DFT (PBEsol) predicts that the (101) face of Au1 Na2 (space group #140) (11.0 Å film) has a surface energy of 0.41 J/m².

MACE-MPA-0 (machine-learned potential) predicts that Heusler TiFe2Sn (space group #225) has a volume of 13.8 Å³ per atom. In the lab, it shows a volume of 14.01 Å³/atom (diffraction).

r2SCAN+D3(BJ) predicts that Ge1 N8 Si5 (space group #6) has a theoretical widest gap near the Fermi level of 4.460 eV and a theoretical gap between filled and empty levels of 4.460 eV.

HSE06 hybrid DFT predicts that a freestanding sheet of Janus SnSSe (3 layers) (remark: doubtful) has an electron affinity of 5.57 eV.